formula, symmetry, case, theory, remark, result, measured
HgRbBr3, #12, "(001) slab, 15.3 Å thick", HSE, -, computed energy gap 3.59 eV, -
PtCuF6, #163, "neutral Cu vacancy, periodic cell with 48 atoms", r²SCAN, "doubtful: the cells may differ in a second way, such as a distortion that only some of them made, so their differences needn't come from the stated change", DOS within ~0.4 eV of E_F 0.354 states/eV per atom, -
SiC2N4, #224, "Pt atom occupying a Si lattice site, substitution level 1/8", r²SCAN+D3(BJ)-ATM, -, substitutional energy 9.54 eV, -
FrSrF3, Pm-3m, "neutral Fr vacancy, 35-atom cell", r²SCAN, -, average outward displacement of the defect's nearest neighbors 0.209 Å; maximum host-atom displacement Δr_max 0.238 Å, -
Cu3YO4, #223, "neutral Cu vacancy, periodic cell with 32 atoms", PBEsol+DMFT, -, largest lasting magnetic moment of any d shell in the paramagnetic regime 0.376 Bohr magnetons; highest instantaneous on-site magnetic moment of the d electrons 0.943 Bohr magnetons, -
ZrLaGe, #139, -, MS0, -, DOS within ~0.4 eV of E_F 1.199 states/eV per atom, -
Lu2O2S, #164, "N atom occupying an O lattice site, substitution level 1/12", r²SCAN, -, a-axis lattice constant 3.707 Å; length of lattice vector c 6.483 Å; mean distance between the dopant and its 4 nearest neighbours 2.259 Å; change in average atomic volume 0.486 %, -
Ta2Nb4CN5, P-6m2, "O substituting for N (site 1 of 3), 1 in 20", r²SCAN, -, DOS within ~0.4 eV of E_F 0.238 states/eV per atom, -
Sr3AsClBr2, #123, "neutral Br antisite on the Cl site, 28-atom supercell, elemental reference states", optPBE-vdW, doubtful: it includes the strain energy of another functional's geometry, E_f 0.35 eV, -
InCdAsS, #160, "(11-20) slab, 12.7 Å thick", HSE, -, EA 4.06 eV, -
Pt8AgAu, P2/m, -, HSE, -, computed energy gap 0.00 eV, -
Al5Ni3Ru2, #65, -, r²SCAN, -, mean atomic volume 12.4 Å3/atom, -
Co3Mn, #139, -, HSE, -, DOS within ~0.2 eV of E_F 0.245 states/eV per atom; spin polarization ratio near the Fermi energy -16.53 %; highest spin magnetic moment among all atomic sites 3.737 Bohr magnetons, "Co0.75Mn0.25 (alloy, Fm-3m): ordered moment = 0.6 μB (for Co, average moment)"
Mo2Nb2CN3, #156, -, LAK, -, DOS within ~0.4 eV of E_F 0.393 states/eV per atom, -
famatinite (Cu3SbS4), -, "Se atom occupying a Sb lattice site, substitution level 1/4", GGA-PBEsol, -, DOS within ~0.4 eV of E_F 0.365 states/eV per atom, -
CaGe3S4, #6, "Na atom occupying a Ca lattice site, substitution level 1/4", HSE, -, computed maximum bandgap in the neighbourhood of the Fermi energy 0.932 eV; computed energy gap between occupied and unoccupied states 0.000 eV, -